How well do first-principles methods describe C2H9P2O6N (P-1)?

Volume. In the lab it is 9.01 Å³/atom (296 K, diffraction). Calculations give 8.69 Å³/atom with r2SCAN+rVV10.